Calculated properties

tetragonal V3C (I-4) by r2SCAN => E_f -0.3 eV/atom
Ba2RhH5 (I4mm) by G0W0 from r2SCAN (with r2SCAN's spin-orbit coupling added) => calculated G0W0+SOC direct band gap 0.90 eV, calculated E_g,dir − E_g (G0W0+SOC) 0.02 eV
monoclinic RbY3Te5 (C2/m) by r2SCAN+rVV10 => calculated density 4.96 g/cm3, E_compound − E_competing phases 13 meV/atom, atomisation energy per atom 4.59 eV/atom
orthorhombic MnCrS2Cl (Pnma) by r2SCAN+rVV10 => calculated E_g^dir 0.52 eV
trigonal PbMnTeO6 (P312) by a Pourbaix diagram (r2SCAN+U, with tabulated energies of ions and oxides) => highest atomic fraction in aqueous or gaseous species (excluding O and H atoms) at pH 0 over the potential range 1.23 to 1.8 V 67 %, volume ratio of oxygen-containing solid products to the parent phase at its least stable potential between 1.23 and 1.8 V at pH 0 0.3
triclinic NaTi2O4 (P1) by r2SCAN => calculated E_g^dir 0.28 eV
orthorhombic Na2HgSe2 (Ibam) by r2SCAN+rVV10 => calculated density 5.22 g/cm3, atomisation energy per atom 2.52 eV/atom
tetragonal HfMnPd2 (I4/mmm) by r2SCAN => E_f -0.6 eV/atom